DFT results

Measurements on unstrained GaN (P63mc) find a highest zone-centre phonon of 692 cm⁻¹ (300 K, inelastic x-ray scattering). Within GFN1-xTB (tight binding), wurtzite gallium nitride (space group P63mc, no. 186) ([1-100], [0001] shear strain component = +4.5%) (remark: without LO-TO splitting) is found to have a highest optical phonon frequency at Γ of 461 cm^-1.